Compound & Symmetry & Functional & Average volume per atom [Å3/atom] & observed \\
\hline
orthorhombic Be4ZnS2Se3 & Imm2 & r2SCAN & 17.1 & - \\
tetragonal bismuth oxychloride & P4/nmm & SCAN+rVV10 & 18.5 & volume = 18.52 Å³/atom (diffraction) \\
orthorhombic CuYBaSe3 & Cmcm & r2SCAN+D3(BJ) & 25.4 & - \\
monoclinic BiAsSeTe2 & P2/m & LDA & 28.6 & - \\